Ti3TaIr2 [Cmmm] by r2SCAN => density 12.75 g/cm³, mean distance to the closest neighbouring atom 2.689 Å, a 4.487 Å, lattice constant b 13.45 Å, unit cell dimension c 3.059 Å, ⟨d_NN⟩ (Ta site, 8-fold coordination) 2.728 Å
Sc3LiAl2 [P4/mmm] by r2SCAN (remark: without LO-TO splitting) => top zone-centre optical mode 343 cm⁻¹
LuZr3N4 [Cmmm] by revTPSS => formation energy from the elements -1.92 eV per atom
Zr4N3 [R-3m] by r2SCAN => density 6.959 g/cm³, mean distance to the closest neighbouring atom 2.284 Å, a 3.263 Å, unit cell dimension c 31.59 Å, average first-shell bond length around the Zr site 2.294 Å
AgTlGeH6 [P312] by PBEsol => volume per atom 12.0 Å3/atom
Zr2Al [I4/mcm] by EAM (force field) (remark: doubtful: it relaxed to a cell whose proportions differ from the given one's by over 8%) => lowest zone-center optical phonon frequency (negative if imaginary) 74.34 cm⁻¹
CaLi4P2 [R-3m] by PBEsol => Debye temperature derived from elastic moduli 595.6 K
hexagonal LiO [P63/mmc], -1.5% uniaxial strain along [11-20] by PBEsol => volume per atom 7.9 Å3/atom; vs observed: unstrained LiO (P63/mmc): volume = 8.47 Å³/atom (diffraction)
1T-PdSe2 [P-3m1], at 1 GPa by optPBE-vdW => volume per atom 20.5 Å3/atom; vs observed: PdSe2 (Pbca) at ambient pressure: volume = 21.20 Å³/atom (diffraction)
WCl6 (tungsten hexachloride) [R-3], at 2 gigapascals by rev-vdW-DF2 => volume per atom 22.6 Å3/atom; vs observed: WCl6 (R-3) at ambient pressure: volume = 25.50 Å³/atom (diffraction)
In2GaAl2N5 [Cm] by r2SCAN => volume per atom 12.5 Å3/atom
W2MoPd [P4/mmm] by HSE06 => lowest zone-center optical phonon frequency (negative if imaginary) 119.9 cm⁻¹
Ba4Sr2Te5S [Cm] by HSE06 => energy of mixing ΔE_mix (reference states: Ba2SrS3 and Ba2SrTe3, both in space group P-3m1) 25.78 meV atom⁻¹
Zn3HgSe2STe [Pm] by r2SCAN+D4 => electron effective mass m* 0.10 m₀
Nb5Fe [P4/mmm], +1.6% biaxial strain in the (001) plane by MACE-MPA-0 (machine-learned potential) => lowest zone-center optical phonon frequency (negative if imaginary) 61.10 cm⁻¹
Sc2B3N5 [Imm2] by TASK (remark: doubtful: the gap is so narrow that the bands may be inverted) => harmonic average of the effective mass of holes over crystal directions 0.615 m₀
Mg2Si [Fm-3m], -2% biaxial strain in the (111) plane by AM05 => volume per atom 20.5 Å3/atom; vs observed: unstrained Mg2Si (Fm-3m): volume = 21.22 Å³/atom (diffraction)
Ta3Sb2 [R-3m] by PBEsol => K_0 142 GPa
W2TiMoSe8 [Pmm2] by HSE03 => calculated E_g 0.00 eV
FeRhCoSi [F-43m], +1% [001] uniaxial strain by r2SCAN => density 8.372 g/cm³, mean distance to the closest neighbouring atom 2.511 Å, minimum distance from Si to its nearest neighbors 2.511 Å, longest Si–neighbour distance in the first coordination sphere 2.511 Å, mean strain normal to the load axis -0.405 %
Y2PbSnO6 [R-3] by M06-SX => calculated E_g (direct) 4.651 eV
BaHfV2O8 [P-3m1] by PBEsol => electron effective mass m* 1.13 m₀
Ga5AlSb6 [P31m] by r2SCAN => formation energy from the elements -0.23 eV per atom
Hf2TiZr6Ag3 [Cmmm], +3% biaxial strain parallel to (001) by HSE06 => volume per atom 21.6 Å3/atom
ZnZrO3 (zinc zirconate) [R-3] by PBEsol => modulus of rigidity (Hill average) 38.61 GPa, Young's modulus (Voigt–Reuss–Hill average) 107.5 GPa, C11 289.0 GPa, C12 169.3 GPa, C13 99.56 GPa
Hf2AlN [R-3m] by PBEsol (remark: without LO-TO splitting) => top zone-centre optical mode 549 cm⁻¹
Mg3ZnO4 [P3m1], uniaxial [0001] strain of +2%, laterally clamped by HSE06 => calculated E_g (direct) 3.637 eV
B2 CoFe, +2.4% biaxial strain parallel to (110) by HSE06 => total magnetic moment per atom 2.50 μB/atom; vs observed: unstrained Fe0.5Co0.5 (Pm-3m): saturation moment per atom = 2.42 μB (magnetization)
CdZn4S3Te2 [R3m] by GW (G0W0 from r2SCAN) => calculated E_g 1.48 eV
Ag2Ga2S3Te [C2] by PBEsol => electron effective mass m* 0.10 m₀
YScTi [I4mm] by PBEsol+DMFT => maximum long-time d-shell magnetic moment in the paramagnetic phase 0.309 μ_B, largest instantaneous d-electron local moment 1.716 μ_B, effective mass enhancement 1.128
Rb3ClBr2 [Immm] by r2SCAN => volume per atom 39.7 Å3/atom